nickeline (NiAs) (P63/mmc), +2.25% biaxial strain in the (0001) plane | GGA-PBEsol | volume 14 Å³ per atom [measured: unstrained NiAs (P63/mmc): volume = 14.07 Å³/atom (diffraction)]